DFT results

NbCoSi [P6̄2m]
functional: SevenNet-0 (machine-learned potential)
remark: doubtful: it relaxed to a cell whose proportions differ from the given one's by over 8%
formation energy from the elements: -0.6 eV atom⁻¹

Mg₃HgTeSe₃ [Ima2]
functional: mBEEF
formation energy from the elements: -1.0 eV atom⁻¹

GaAl₇P₂As₆ [Pm]
functional: r2SCAN
directionally averaged hole effective mass (harmonic mean): 0.279 m₀

SrCaMg₄O₆ [C2/m], +0.5% biaxial strain in the (001) plane
functional: HSE06
computed minimum direct energy gap: 4.942 eV
strain energy: 0.439 meV atom⁻¹
direction-averaged in-plane stress σip (positive for tension): 1.426 GPa

Ti₄CoZn₃ [P4/mmm]
functional: PBEsol
remark: without LO-TO splitting
highest Γ-point phonon frequency: 296 cm-1

SrHfGe₂O₆ [F4̄3m], on the lattice of SrHfPb2O6
functional: r2SCAN+rVV10
remark: doubtful
electron effective mass: 0.43 m₀

Pd₃Si₄ [C2/m], +2% biaxial strain in the (001) plane
functional: r2SCAN
remark: doubtful
strain energy: 6.249 meV atom⁻¹

Zn₂SeO [P4̄m2]
functional: HISS
electron effective mass: 0.18 m₀

Nd2Co2Al [Immm], at 10 GPa
functional: SOGGA
remark: doubtful: the average over energy may be far from the value at the Fermi level itself, and can even change the other way
DOS within ~0.2 eV of EF: 2.927 states/eV per atom

Sr2CrSbO6 [C2/m], spins parallel
functional: mBEEF
maximum site-projected spin moment: 2.854 Bohr magnetons
expt.: Sr2CrSbO6 (P-1): ordered moment = 2.368 μB (for Cr, 2 K, neutron powder diffraction)

Fe₆InSb [P4/mmm], +3.6% biaxial strain in the (001) plane, other dimensions held
functional: PBEsol
strain energy: 27.50 meV atom⁻¹
direction-averaged in-plane stress σip (positive for tension): 8.851 GPa

Ga₂AlB₂N₅ [Imm2]
functional: HSE06
computed energy gap: 4.2 eV

WTiMo₂S₈ [Imm2]
functional: LDA
DOS within ~0.4 eV of EF: 0.296 states/eV per atom

Mg4Cd4S7Se [P3m1]
functional: r2SCAN
formation energy from the elements: -1.2 eV atom⁻¹

BAlN₂ [Pca2₁]
functional: PET-OMAD-S (machine-learned potential)
volume: 8 Å^3/atom

MgSiO3 [Pbca]
functional: HSE06
computed minimum direct energy gap: 6.679 eV
expt.: band gap = 8.8 eV (enstatite, 300 K, normal-incidence specular reflectance)

CoNi₄ [I4/m], +4.5% shear strain between [110] and [001]
functional: HISS
computed energy gap: 0.0 eV

YbMnSb₂ [P4/nmm], spins parallel
functional: BLYP
volume: 25 Å^3/atom

Zn₈S₆TeSe [Pm]
functional: HSE06
computed energy gap: 1.7 eV

Ta₆MoW₄Co [Imm2]
functional: r2SCAN+rVV10
volume: 16 Å^3/atom

LuScTl₂Se₄ [P2/m]
functional: TASK
remark: doubtful
electron effective mass: 1.07 m₀

LaZr2Pb [Cmcm]
functional: vdW-DF3-opt1
DOS within ~0.2 eV of EF: 1.133 states/eV per atom

HfZrGa2 [I41md]
functional: r2SCAN
relative energy E_rel (reference: I4̄m2 ordering): 0.181 meV atom⁻¹

scheelite CaWO₄, +6.75% shear strain between [110] and [001]
functional: PBEsol
onset of the high-absorption region (α ≥ 10/μm): 4.399 eV
reflectance R at λ = 589 nm: 15.15 %
refractive index at a wavelength of 589 nm: 2.275
extinction coefficient at 589 nm: 0.000
refractive index at a wavelength of 193 nm: 2.244
extinction coefficient at 193 nm: 0.911
expt.: unstrained CaWO4 (scheelite, I41/a): refractive index = 1.918 (at 589 nm)